Computed values

Ga3BP4 (P-43m, no. 215) by DFT (PBE) → static dielectric constant κ 12.8
Cs3RbH4 (Pm-3m, no. 221) by DFT (r2SCAN) → RbH–CsH mixing energy (Fm-3m endmembers as reference) 8.919 meV atom⁻¹
GeSiN2 (I-42d, no. 122) by DFT (PBE) → density ρ 4.329 g cm⁻³, avg. NN distance rNN 1.915 Å, unit cell dimension a 5.075 Å, unit cell dimension c 7.670 Å, mean bond length at the Ge site for 4-fold coordination 2.405 Å
tantalum(IV) selenide (P63/mmc, no. 194), sheet, N = 2 layers by optB88-vdW → work function φ 5.60 eV [experimental value: TaSe2 (P63/mmc): work function = 5.5 eV (film, 4 layers, in-situ ultraviolet photoemission)]